First-principles data

Formula & Symmetry & Case & measured & Theory & Remark & Result \\
\hline
BaTiO3 & Amm2 & +1.5% uniaxial strain along [001], other dimensions held & unstrained BaTiO3 (tetragonal, P4mm): smallest direct gap 3.05 eV (single crystal, 298 K, from k^2 extrapolation, optical absorption edge) & GW (G0W0@PBEsol) & - & theoretical Eg^dir 4.266 eV \\
C15 HfZn2 & Fd-3m & - & Debye temperature 289 K (calorimetric, low-temperature thermal measurement) & DFT-PBE & - & Poisson's ratio (Voigt–Reuss–Hill average) 0.281; longitudinal wave speed cL in a polycrystal 4.250 km/s; speed of sound (shear waves, polycrystal) 2.345 km/s; Debye characteristic temperature from elastic data 305.3 K \\
ordered InSb0.5As0.5 & P-4m2, no. 115 & under biaxial strain of +3% in the (001) plane & - & PET-OMAD-S (machine-learned potential) & - & V/N 32.0 A^3/atom \\
Fe2InO4 & R-3m & +3% biaxial strain in the (0001) plane & - & DFT-PBEsol & - & strain component in the direction normal to (0001) -3.026 % \\
CrAsP3 & C2/c, no. 15 & - & - & DFT-PBE & - & net spin moment 0.00 μ_B/atom \\
titania(B) & C2/m, no. 12 & - & TiO2 (phase not stated): formation enthalpy -944.7 kJ/mol (298 K) & DFT (LDA) & - & ΔHf -3.40 eV per atom \\
ordered GaP0.5Sb0.5 & F-43m, no. 216 & - & - & DFT (LDA) & - & theoretical electronic band gap 0.00 eV \\
strontium disilicide & P4_132, no. 213 & - & - & PET-OMat-S (machine-learned potential) & - & min. optical phonon freq. at Γ (imag. as negative) 80.88 cm^-1 \\
MgCdCl2Br2 & Cm, no. 8 & - & - & DFT (LDA) & - & V/N 24.0 A^3/atom \\
delta-titanium dihydride & Fm-3m, no. 225 & - & - & DFT-r2SCAN & doubtful: the average over energy may be far from the value at the Fermi level itself, and can even change the other way & electronic DOS in a window of about ±0.2 eV centered on the Fermi energy 0.555 states/eV per atom \\
InPS4 & I-4, no. 82 & under biaxial strain of +0.75% in the (100) plane & - & DFT-r2SCAN & without LO-TO splitting & maximum zone-center phonon frequency (no LO-TO splitting) 546 cm^-1 \\
Sr2RuSnO6 & P4/mmm, no. 123 & - & - & DFT-PBEsol & - & net spin moment 0.00 μ_B/atom \\
ordered HfSe1.5S1.5 & - & free-standing 2D crystal & - & DFT-r2SCAN & doubtful & CBM depth below vacuum 5.22 eV \\
gallium(II) selenide & P-6m2, no. 187 & uniaxially strained by +2.4% along [11-20] & unstrained GaSe (P-6m2): band gap 2.03 eV (300 K, quoted from Bube 1960) & HSE06@PBE & - & theoretical electronic band gap 1.28 eV \\
Si & - & sheet & - & optB86b-vdW & - & theoretical electronic band gap 0.00 eV \\
lithia & Pn-3m, no. 224 & - & Li2O (antifluorite, Fm-3m): highest zone-centre phonon 520 cm⁻¹ (powder, Raman spectroscopy) & DFT-PBEsol & without LO-TO splitting & maximum zone-center phonon frequency (no LO-TO splitting) 754 cm^-1 \\